DFT results

Formula & Symmetry & Case & experiment & Theory & Volume [Å³/atom] \\
\hline
ordered In0.4Ga0.4Al0.2Sb & R3m, #160 & - & - & DFT-LDA & 30.3 \\
ordered K0.25Rb0.75AgSe & I4mm, #107 & - & - & HSE06 hybrid DFT & 28.2 \\
BaCu2Se2 & P-3m1, #164 & - & BaCu2Se2 (Pnma): volume = 21.78 Å³/atom (diffraction) & HISS+SOC & 23.1 \\
B12SiC & R3m, #160 & - & - & vdW-DF-C09 & 8.1 \\
LaRhH6 & R-3m & - & - & DFT-LDA & 8.6 \\
TaRu4CN4 & P3m1, #156 & - & - & r2SCAN meta-GGA & 10.5 \\
CaAl2Te2Se2 & Pnc2 & - & - & MACE-MPA-0+D3(BJ) (machine-learned potential) & 27.8 \\
Y4Au3Cd & P4/mmm, #123 & - & - & vdW-DF2 & 25.1 \\
MgHg2Be2S5 & Imm2 & - & - & r2SCAN+SOC & 20.1 \\
Ga2Al2N3As & P3m1, #156 & under biaxial strain of +1% in the (0001) plane & - & GGA-PBEsol & 13.4 \\
B2PAs & I-42d, #122 & [110] axis strained uniaxially by -1.5% & - & PBEsol+D3 & 12.2 \\
Cs3Ag2Cl2Br3 & I4/mmm, #139 & - & - & rMS-RPBEl & 41.8 \\
YGa3N4 & I-42m, #121 & - & - & DFT-LDA & 12.5 \\
ordered Ge0.4Sn0.6 & R3m, #160 & - & - & GFN1-xTB (tight binding) & 29.4 \\
Pt2CuLi & Pmmm, #47 & - & - & r2SCAN+SOC & 13.5 \\
Ba3SSe2 & P-3m1, #164 & - & - & r2SCAN meta-GGA & 35.4 \\
Ba3Hf2ZrO9 & Cmmm, #65 & - & - & r2SCAN meta-GGA & 14.7 \\
IrCu3 & I4/mmm, #139 & - & - & r2SCAN meta-GGA & 12.3 \\
ScRhCuAl & F-43m, #216 & - & - & OFR2 & 14.7 \\
K3AlP2 & Ibam, #72 & - & K3AlP2 (P-1): volume = 29.67 Å³/atom (diffraction) & r2SCAN meta-GGA & 28.9 \\
strontium pernitride & I4/mmm, #139 & - & - & GAM & 16.0 \\
Sr2AlVO6 & Fm-3m, #225 & - & - & DFT-LDA & 10.5 \\
CoPtB2 & Amm2, #38 & - & - & rMS-RPBEl & 9.2 \\
3R-Lu2CCl2 & - & at 3 GPa & - & r2SCAN+D3(BJ) & 18.9 \\